Hg$_{3}$SnSe$_{2}$F$_{6}$ (P$\bar{3}$m1, No. 164) was studied in HSE, where its theoretical smallest direct gap equals 3.87 eV.
cubic perovskite sodium tantalate was studied in r²SCAN, where its theoretical smallest direct gap equals 3.57 eV. When NaTaO3 (perovskite, Pnma) is measured, the band gap is 4.0 eV (powder, solid-state synthesis at 850 °C).
Ba2 O6 Re1 Ti1 (P63/mmc) was studied in r²SCAN, where its theoretical smallest direct gap equals 0.76 eV.
Na$_{5}$Ag$_{2}$Cl$_{7}$ (sodium silver chloride) (I4/mmm, No. 139) was studied in HSE, where its theoretical smallest direct gap equals 5.00 eV.
K$_{2}$AgVS$_{4}$ (potassium silver vanadium sulfide) (Fddd, No. 70) was studied in r2SCAN+rVV10, where its theoretical smallest direct gap equals 1.60 eV.
Within HSE, tin telluride (SnTe) (Pnma, No. 62) is found to have a theoretical smallest direct gap of 0.81 eV. Measurements on SnTe (Fm-3m) find a band gap of 0.18 eV.
H$_{3}$PO (R3m, No. 160) was studied in r2SCAN+D4, where its theoretical smallest direct gap equals 5.62 eV.
Within HSE, GaAlTe$_{2}$ (gallium aluminum telluride) (P6$_{3}$mc, No. 186) is found to have a theoretical smallest direct gap of 1.95 eV.
Within HSE, KBiHf2O6 (R3) is found to have a theoretical smallest direct gap of 4.79 eV.
Within r2SCAN0, hexagonal perovskite cesium magnesium chloride is found to have a theoretical smallest direct gap of 7.88 eV, a density ρ of 3.09 g/cm3 and an E$_{hull}$ (compound itself excluded from the hull) of -32 meV atom⁻¹. Experimentally, it has a band gap of 8.5 eV and a density of 3.07 g/cm³ (hexagonal, CsNiCl3 type, single crystal, directly measured density).
AgBiPo$_{2}$ (Pnma, No. 62) was studied in HSE, where its theoretical smallest direct gap equals 0.43 eV.
Within r2SCAN0, LiSrF$_{3}$ (lithium strontium fluoride) (R$\bar{3}$c, No. 167) is found to have a theoretical smallest direct gap of 11.30 eV, a density ρ of 4.52 g/cm3 and an E$_{hull}$ (compound itself excluded from the hull) of 37 meV atom⁻¹.
rubidium magnesium fluoride (RbMgF$_{3}$) (P6$_{3}$/mmc, No. 194) was studied in HSE, where its theoretical smallest direct gap equals 9.07 eV.
GaAl$_{2}$CrO$_{6}$ (gallium aluminum chromium oxide) (R3, No. 146) was studied in r2SCAN+U, where its theoretical smallest direct gap equals 3.93 eV.
Within HSE, BeSiSe$_{3}$ (I$\bar{4}$2d, No. 122) is found to have a theoretical smallest direct gap of 2.93 eV.
PaBO$_{4}$ (I4$_{1}$/a, No. 88) was studied in HSE, where its theoretical smallest direct gap equals 3.98 eV.